DFT results

Al2BAs3 (space group No. 44) (-0.5% equibiaxial strain in (100)) was studied in PET-OMat-S+D3(BJ) (machine-learned potential), where its volume per atom equals 19.3 Å3/atom.

Within vdW-DF3-opt2, In4Al2NSbAs4 (space group No. 6) is found to have a volume per atom of 25.3 Å3/atom.

Within CAM-B3LYP, ordered HfS1.5Se0.5 (space group No. 6) (-0.75% equibiaxial strain in (100)) is found to have a theoretical smallest direct gap of 4.272 eV.

Sc6WO12 (space group No. 148) ([1-100], [0001] shear strain component = +1.8%) was studied in HLE16, where its theoretical band gap Eg equals 3.08 eV.

Within PBEsol, LaZn (space group No. 221) is found to have a volume per atom of 25.1 Å3/atom. Measurements on it find a volume of 26.37 Å³/atom (diffraction).

NiTaO4 (space group No. 119) was studied in PET-OMat-S (machine-learned potential) (remark: doubtful: it relaxed to a cell whose proportions differ from the given one's by over 8%), where its volume per atom equals 12.4 Å3/atom.

Within PBEsol, YIn2GaO6 (space group P-6m2) is found to have a bulk modulus of 156 GPa.

TiMo2Sb (space group No. 131) was studied in PBEsol, where its enthalpy of formation equals -0.23 eV atom⁻¹.